Ba<sub>3</sub>Y<sub>2</sub>Fe<sub>3</sub>O<sub>12</sub> [P1, No. 1]; r2SCAN+U; D<sub>calc</sub> 5.76 g cm⁻³; formation energy with respect to competing phases 65 meV atom⁻¹
CaAlSiH [P3m1, No. 156]; a fit to the RPA's screening (on r2SCAN's bands); screening parameter 1.20 Å⁻¹
Y2Fe8Co9 [P6/mmm]; r²SCAN; D<sub>calc</sub> 7.68 g cm⁻³; formation energy with respect to competing phases 140 meV atom⁻¹; E<sub>coh</sub> per atom 4.69 eV per atom; Fermi-level density of states 0.43 per eV per atom
L12 CoNi<sub>3</sub> [Pm-3m, No. 221]; GGA-PBE; volume 10.9 A^3/atom
NaMnPt<sub>2</sub>O<sub>6</sub> [Cmmm, No. 65]; r²SCAN (remark: the magnetic order is undecided); maximum magnetic moment on an individual atom 2.93 μ_B; J<sub>s</sub> 0.41 T; Fermi-level spin polarization magnitude 72 %; magnetic energy difference ΔE = E<sub>other</sub> − E<sub>FM</sub> (lowest-energy other order) 1.6 meV per magnetic atom
V<sub>3</sub>N<sub>2</sub> [I4/mmm, No. 139]; GGA-PBE; volume 10.0 A^3/atom
HBrO [Pnma, No. 62]; optB86b-vdW; D<sub>calc</sub> 2.88 g cm⁻³; formation energy with respect to competing phases 93 meV atom⁻¹
Ba<sub>4</sub>SbI<sub>5</sub> [Immm, No. 71]; HSE06 under pressure (with r2SCAN+rVV10's cells and pressures); dE_g/d ln V of the lowest direct gap (HSE06) 1.90 eV
BaBeSiO<sub>4</sub> [P6<sub>3</sub>, No. 173]; GGA-PBE; computed minimum direct energy gap 4.96 eV
Cu(NO3)2 [P-1]; GGA-PBEsol; volume 13.0 A^3/atom; vs observed: Cu(NO3)2 (Pmn21): volume = 12.92 Å³/atom (diffraction)
Cs<sub>2</sub>Co<sub>2</sub>O<sub>5</sub> [R32, No. 155]; r2SCAN+U; ΔH<sub>f</sub> -1.23 eV per atom
Na<sub>2</sub>CdO<sub>2</sub> [Pbcn, No. 60]; GGA-PBEsol; volume 14.6 A^3/atom
Y<sub>13</sub>Ni<sub>2</sub>Al<sub>3</sub> [Immm, No. 71]; r²SCAN; D<sub>calc</sub> 4.47 g cm⁻³; formation energy with respect to competing phases 57 meV atom⁻¹; E<sub>coh</sub> per atom 4.29 eV per atom; Fermi-level density of states 0.95 per eV per atom
Na<sub>9</sub>Sm<sub>6</sub>NbO<sub>16</sub> [P2/m, No. 10]; HSE (remark: 4f levels left out); computed band-gap energy 5.33 eV
Cd<sub>3</sub>BeS<sub>4</sub> [I-42m, No. 121]; r2SCANh; computed minimum direct energy gap 2.75 eV; D<sub>calc</sub> 4.49 g cm⁻³; formation energy with respect to competing phases 33 meV atom⁻¹
stannite-type Cu<sub>2</sub>MnSnSe<sub>4</sub>; r²SCAN; D<sub>calc</sub> 5.40 g cm⁻³; formation energy with respect to competing phases 11 meV atom⁻¹; E<sub>coh</sub> per atom 3.54 eV per atom; vs observed: density = 5.42 g/cm³ (tetragonal, experimental density)
K<sub>2</sub>LiNbF<sub>6</sub> [I4/mmm, No. 139]; r²SCAN; ΔH<sub>f</sub> -3.08 eV per atom
FeNbI<sub>7</sub> [Cm, No. 8]; r2SCAN+U (remark: the magnetic order is undecided); maximum magnetic moment on an individual atom 3.57 μ_B; J<sub>s</sub> 0.00 T; magnetic energy difference ΔE = E<sub>other</sub> − E<sub>FM</sub> (lowest-energy other order) -1 meV per magnetic atom
AgBi<sub>3</sub>S<sub>5</sub> [C2/m, No. 12]; r2SCAN+rVV10; net magnetization 0.00 μB per atom
Cs<sub>2</sub>ZnSn [Pmma, No. 51]; r²SCAN; D<sub>calc</sub> 3.45 g cm⁻³; formation energy with respect to competing phases 118 meV atom⁻¹; E<sub>coh</sub> per atom 1.66 eV per atom
CaMgSn<sub>2</sub>N<sub>4</sub> [R-3m, No. 166]; r²SCAN; D<sub>calc</sub> 6.12 g cm⁻³; formation energy with respect to competing phases 48 meV atom⁻¹; E<sub>coh</sub> per atom 4.19 eV per atom
Ir<sub>5</sub>Cu<sub>4</sub>Zn [P4/n, No. 85]; GGA-PBE; D<sub>calc</sub> 15.67 g cm⁻³; formation energy with respect to competing phases 50 meV atom⁻¹; E<sub>coh</sub> per atom 5.17 eV per atom; Fermi-level density of states 0.67 per eV per atom
HfCd [Pm-3m, No. 221]; r²SCAN; compression modulus 111 GPa
Li<sub>7</sub>Ca<sub>2</sub>CuN<sub>4</sub> [Imm2, No. 44]; r²SCAN; computed minimum direct energy gap 0.67 eV
Na<sub>2</sub>Ni<sub>2</sub>O<sub>4</sub>I [P-1, No. 2]; r²SCAN; volume 14.8 A^3/atom
BiCdTe<sub>2</sub>Br [C2/m, No. 12]; HSE; computed minimum direct energy gap 1.48 eV
NaPaF<sub>6</sub> [P4<sub>2</sub>/m, No. 84]; r²SCAN; D<sub>calc</sub> 3.85 g cm⁻³; formation energy with respect to competing phases 26 meV atom⁻¹; E<sub>coh</sub> per atom 5.37 eV per atom
KNa2BO3 [Pmmn]; G₀W₀@r2SCAN; computed direct–fundamental quasiparticle gap difference (G₀W₀, electron–hole interaction neglected) 0.34 eV
Na<sub>2</sub>Pb<sub>3</sub>Se<sub>5</sub> [C2/m, No. 12]; r²SCAN; net magnetization 0.00 μB per atom
LiFeAs [P4/nmm]; r²SCAN; maximum magnetic moment on an individual atom 2.82 μ_B; J<sub>s</sub> 0.00 T; magnetic energy difference ΔE = E<sub>other</sub> − E<sub>FM</sub> (lowest-energy other order) -121 meV per magnetic atom
Tl3InCl6 [P312]; HSEsol; volume 34.5 A^3/atom
BaSn(SO4)2 [P1], no spin; GGA-PBE; D<sub>calc</sub> 3.93 g cm⁻³; E<sub>coh</sub> per atom 4.79 eV per atom